We ran DFT (LDA) on the V_{O}⁰ defect (site 2 of 10) in monoclinic ordered Ta₁.₅Nb₀.₅O₅ (#6) (28-atom cell, μ_i = μ_i(pure element)) (remark: doubtful: it includes the strain energy of another functional's geometry) and found that its defect formation energy is 6.14 eV.
We ran PBE+D3(BJ) on P substituting for S (site 3 of 3) in TiSnS3Te (P3m1) (under -0.5% of biaxial strain in the (0001) plane (on the ordered crystal's own axes), 16.7% P) and found that its mean density of states in a window of roughly ±0.4 eV centred on E_F is 0.329 states/eV per atom.
We ran DFT-PBE on the In_{Ni} defect in bunsenite (NiO) (1/16 substitution) (remark: not the ground state) and found that its unit-cell edge length a is 4.264 Å, its ⟨d_NN⟩ (dopant site, 6-fold coordination) is 2.183 Å and its change in average atomic volume is 3.732 %.
We ran DFT-r2SCAN on In substituting for Si (site 3 of 15) in GeSi15 (Cm) (1 in 45) (remark: doubtful) and found that its substitutional energy is 0.90 eV.
We ran MACE-MPA-0 (machine-learned potential) on the Sc_{Al}⁰ defect in orthorhombic ScAl₂N₃ (#71) (30-atom cell, μ_i = μ_i(pure element)) and found that its defect formation energy is -1.23 eV.
When Cu2Al3 (I4/mmm) is calculated with DFT-r2SCAN, the calculated electronic band gap is 0.00 eV.
When Tl4InGa3Se8 (P-42m) is calculated with PET-OMAD-S (machine-learned potential), the polycrystalline transverse sound velocity is 1.417 km s⁻¹ and the Debye temperature from elastic constants is 159.3 K.
We ran DFT-r2SCAN on triclinic Zn₄Hg₅S₃Te₆ (#1) and found that its formation energy referenced to the P3m1 phases of Hg₃STe₂ and Zn₃STe₂ is 11.45 meV per atom.
We ran MACE-MPA-0+D3(BJ) (machine-learned potential) on rhombohedral Na₂TaNbO₆ (#160) and found that its highest phonon frequency at q = 0 for the cell used in the calculation is 952.3 1/cm.
We ran GFN1-xTB (tight binding) on the Sb_{Ge} defect (site 4 of 6) in monoclinic ordered Si₀.₅Ge₀.₅ (#6) (with 16.7% antimony) and found that its calculated largest spacing between adjacent energy levels near the Fermi level is 0.267 eV and its calculated HOMO-LUMO energy gap ΔE_HL is 0.000 eV. In experiments on Si0.5Ge0.5 (alloy, amorphous), the optical gap is 1.43 eV (film, hydrogenated a-Si,Ge:H, about 50 at.% Ge, magnetron sputtered, Tauc plot).
We ran DFT-PBEsol on the (110) surface plane of B1 BaTe (slab thickness = 4.9 Å) and found that its ionisation energy is 4.44 eV. Experiment gives BaTe (cubic, Fm-3m) an ionisation energy of 4.8 eV (298 K, photoelectric threshold).
We ran HSE06@PBE on WMoSe4 (C2/m) and found that its calculated electronic band gap is 1.24 eV. In experiments on Mo0.5W0.5Se2 (monolayer, P63/mmc), the optical gap is 1.65 eV (monolayer, 12 K, photoluminescence).